## CdTe (cadmium telluride) in P3m1, substitutional Bi on the Te site (Bi_Te), 1 in every 18 substituted
HSE06 results
calculated largest gap near E_F: 0.876 eV
calculated gap between the highest occupied and lowest unoccupied levels: 0.158 eV
largest on-site spin moment: 0.235 μB
measured: undoped CdTe (F-43m): band gap 1.44 eV

## NaNbO3 (sodium niobium oxide) in R3c, (11-20) face, film thickness 10.8 Å
PBE results
electron affinity: 3.98 eV

## alpha-quartz SiO2 in P3221, (0001) surface, 5.5 Å film
Vashishta (force field) results
surface energy σ: 0.36 J/m2
measured: SiO2 (quartz, P3121): mean surface energy 0.78 J/m² (powder)

## PdAs2 (palladium arsenide) in C2/c, (001) face, film thickness 13.3 Å
HSE06 results
calculated electronic band gap: 0.00 eV

## Cs4RbF5 (cesium rubidium fluoride) in C2/m, (010) face, film thickness 8.5 Å
PBE results
calculated electronic band gap: 4.30 eV

## MnNbP2 (manganese niobium phosphide) in P-3m1, (10-10) face, film thickness 5.6 Å
PBEsol results
magnetic moment: 0.76 μ_B/atom

## CdZn5Te6 in P1, neutral Te vacancy (site 1 of 6), 24-atom cell
HSE06@PBE results
calculated largest gap near E_F: 1.857 eV
calculated gap between the highest occupied and lowest unoccupied levels: 1.857 eV

## corundum V2O3 in R-3c, (0001) surface, 9.5 Å film
PBEsol results
DOS near E_F (about ±0.2 eV): 0.627 states/eV per atom
spin polarisation near the Fermi level: 21.48 %

## Sb3GaSeS3Te2 in Cm
r2SCAN+D3(BJ) results
hole effective mass (harmonic mean over directions): 0.581 mₑ

## KNa2N9 (potassium sodium nitride) in C2/m
PBEsol results
hole effective mass (harmonic mean over directions): 2.313 mₑ
Voigt–Reuss–Hill shear modulus: 5.66 GPa
VRH Young's modulus: 15.69 GPa
Γ-point frequency of the computational cell's topmost phonon branch: 2234 cm-1
enthalpy of mixing ΔH_mix from the C2/m end members NaN3 and KN3: 4.260 meV per atom
Hill-averaged Poisson ratio: 0.387

## Fe2SeTe in Pmmn
PBEsol results
mean atomic volume: 16.0 Å³ per atom

## GaAl4As4Sb in R3m, (11-20) face, film thickness 4.1 Å
PBE results
ionisation energy: 5.31 eV

## In2PSb in P3m1, (11-20) face, film thickness 8.7 Å
RPBE results
remark: doubtful: it includes the strain energy of another functional's geometry
surface energy σ: 0.22 J/m2

## SnGe2SiO8 in P2
LAK results
remark: doubtful
hole effective mass (harmonic mean over directions): 2.078 mₑ

## PdNi2 in P-3m1
PBEsol results
magnetic moment: 0.55 μ_B/atom

## HfTaSe2Te2 in Pm, sheet, 1 layer
PBE+D3(BJ) results
cleaving energy: 0.56 J/m2